First-principles data

When In (I4/mmm) is measured, the bulk modulus is 41.9 GPa. According to GGA-PBEsol, body-centered tetragonal In has a bulk modulus of 45 GPa. Experimentally, CsO2 (I4/mmm) has a = 6.29 Å (CaC2 type, larger face-centred tetragonal cell). According to revPBE, tetragonal CsO₂ has a lattice constant a of 4.610 Å and a lattice constant c of 7.614 Å. In experiments on CuFeS2 (I-42d), the band gap is 0.53 eV (chalcopyrite, 298 K). According to B3LYP, CuFeS₂ [I4̄2d] (on the r2SCAN structure) has a calculated band gap of 1.71 eV. Experimentally, CuBr (F-43m) has a refractive index of 2.025 (at 10600 nm). According to r2SCAN with independent particles and r2SCAN's gap, γ-CuBr [F4̄3m] (on the r2SCAN structure) (remark: at long wavelengths) has a refractive index of 2.30 and a birefringence of 0.000. When RbCaF3 (Pm-3m) is measured, the bulk modulus is 50.33 GPa (cubic perovskite, 298 K, adiabatic, from single-crystal elastic constants, ultrasonic pulse). At the MS2 level, RbCaF₃ [Pm3̄m] shows a bulk modulus of 52 GPa. Experiment gives Sr3Cu2Sc2O5S2 (I4/mmm) a = 4.07, c = 26.02 Å (powder X-ray diffraction). According to LAK, Sr₃Cu₂Sc₂O₅S₂ [I4/mmm] has a lattice constant a of 4.098 Å and a lattice constant c of 26.357 Å. At the revPBE level, Na₃Sn₂ClF₆ [R3̄c] shows a volume of 20.2 Å³/atom. According to rVV10, Ca₃Ga₃TaSi₂O₁₄ [P321] has a bulk modulus of 106 GPa. In experiments on Cd3P2 (Pn-3m), the volume is 22.25 Å³/atom (diffraction). At the optB86b-vdW level, alpha-Cd₃P₂ [P4₂/nmc] shows a volume of 23.8 Å³/atom. At the r2SCAN+D3 level, o-LiBH₄ shows a lattice constant a of 6.915 Å, a lattice constant b of 4.318 Å and a lattice constant c of 6.544 Å. Experimentally, MgF2 (P42/mnm) has a shear modulus of 53.9 GPa, a Young's modulus of 138 GPa (298 K), a Poisson's ratio of 0.28 (298 K), a C11 of 137 GPa (tetragonal, single crystal, 298 K), a C12 of 87 GPa (tetragonal, single crystal, 298 K) and a C13 of 62 GPa (single crystal). According to revPBE, rutile MgF2 [P42/mnm] has an isotropic shear modulus of 46.9 GPa, an isotropic Young's modulus of 118 GPa, an isotropic Poisson's ratio of 0.260, an elastic constant C11 of 115 GPa, an elastic constant C12 of 67.0 GPa and an elastic constant C13 of 51.3 GPa. Experiment gives Cu (Fm-3m) a volume of 11.60 Å³/atom (diffraction). According to optB86b-vdW, Cu has a volume of 11.7 Å³/atom.